Calculated properties

crystal & space group & system & experiment & method & result \\
\hline
Li2BeH4 & Pna21 & - & - & PBEsol & theoretical density 0.73 g cm⁻³ \\
Ca$_{3}$Sb$_{2}$Te$_{2}$S$_{4}$ & R$\bar{3}$m, no. 166 & - & - & r²SCAN+rVV10 & mean ratio of phonon line width to phonon frequency at 300 K (DFT-BTE, r2SCAN) 2.1 %; mean free path above which phonons carry half of the heat at 300 K (Boltzmann transport, r²SCAN) 21.0 nm; isotopically pure average lattice thermal conductivity at 300 K (r2SCAN, BTE) 2.41 W/(m K) \\
NaSbBr$_{2}$F$_{2}$ & P$\bar{1}$, no. 2 & - & - & HSE06, on the structure from r²SCAN, of the electrons alone, at long wavelengths & birefringence Δn calculated with HSE06 0.409; index of refraction calculated with HSE06 1.862 \\
SD-Li$_{2}$PO$_{2}$N & - & - & - & HSE06 & mean atomic volume 9.5 A^3/atom \\
AlCrO3 & R3c & - & - & r2SCAN & E$_{form}$ -2.85 eV/atom \\
CaPt & Pm$\bar{3}$m, no. 221 & - & - & r2SCAN & net magnetic moment μ 0.00 μB per atom \\
Rh$_{6}$PbBiAs$_{3}$ & P$\bar{6}$m2, no. 187 & - & - & the learned potential PET-MAD, at its own relaxed structure and not DFT's & MLIP equilibrium volume V$_{0}$ 16.72 A^3/atom; E$_{form}$ (relaxed and evaluated with an ML potential) -0.327 eV/atom; energy above the convex hull after relaxation with a machine-learned potential alone 106 meV atom⁻¹ \\
AcCu$_{2}$Al$_{2}$ & I4/mmm, no. 139 & - & - & r2SCAN & net magnetic moment μ 0.00 μB per atom \\
WTcSb & F-43m & - & - & r²SCAN, at 300 K with vibrations & r2SCAN volume at 300 K including vibrational effects 19.23 A^3/atom \\
BaSrSb$_{2}$O$_{6}$ & R3, no. 146 & - & - & r2SCAN & mean atomic volume 14.8 A^3/atom \\
InCl$_{3}$ & P6$_{3}$/mcm, no. 193 & start: r²SCAN & - & GW (G0W0@r²SCAN) & calculated energy gap 6.09 eV \\
TlCu$_{3}$O$_{2}$ & P$\bar{3}$m1, no. 164 & - & - & HSE06 & net magnetic moment μ 0.00 μB per atom \\
AgGaGeSe$_{4}$ & I$\bar{4}$, no. 82 & - & AgGaGeSe4 (tetragonal, I-42d): density 5.389 g/cm³ (calculated from X-ray cell) & r2SCAN & theoretical density 5.27 g cm⁻³; decomposition energy ΔE$_{d}$ (compound minus competing phases) -7 meV atom⁻¹; cohesive energy of the solid 3.27 eV/atom \\
Ba$_{2}$ScO$_{3}$F & I4mm, no. 107 & - & - & r2SCAN & ε$_{inf}$ 3.68; min ω$_{opt}$(Γ) 84 cm-1; ω$_{max}$(Γ) with LO–TO splitting 601 cm-1; mean infrared-active phonon frequency 149 cm-1 \\
BaAl$_{2}$ & Fd$\bar{3}$m, no. 227 & - & - & r²SCAN, from the optical spectrum & ω$_{p}$,intra 4.88 eV \\
Re$_{3}$SnSbAs$_{5}$ & Fmm2, no. 42 & - & - & r²SCAN, of the electrons alone, at long wavelengths & birefringence 0.029; RI 4.688 \\
Na3AlP2 & Ibam & - & - & HSE06 & calculated lowest direct bandgap 2.42 eV \\
S$_{4}$O$_{11}$ & P1, no. 1 & - & - & HSE06 & calculated lowest direct bandgap 6.65 eV \\
Ag$_{2}$Te & Cmcm, no. 63 & - & Ag2Te (P21/c): band gap 0.05 eV & HSE06 & calculated energy gap 1.19 eV \\
SrHg$_{2}$O$_{2}$ & C2/m, no. 12 & - & - & G0W0 with spin-orbit coupling & calculated energy gap 2.99 eV \\
MgZn$_{7}$ & P$\bar{6}$m2, no. 187 & - & - & PBEsol & theoretical density 6.81 g cm⁻³; N(E$_{F}$) 0.26 per eV per atom \\
YZrTaO$_{6}$ & Cc, no. 9 & - & - & r2SCAN & E$_{form}$ -3.59 eV/atom \\
CsF$_{3}$ & R$\bar{3}$m, no. 166 & - & - & G0W0 with the Bethe-Salpeter equation (from r²SCAN) & calculated optical bandgap at the G0W0/BSE level 1.85 eV; energy of the lowest-lying direct excitonic state at the G₀W₀+BSE level 1.90 eV; calculated exciton binding energy E$_{b}$ accounted for in the optical band gap 4.57 eV \\
RbHgI$_{3}$ & Ama2, no. 40 & - & - & HSE06 & calculated lowest direct bandgap 2.46 eV \\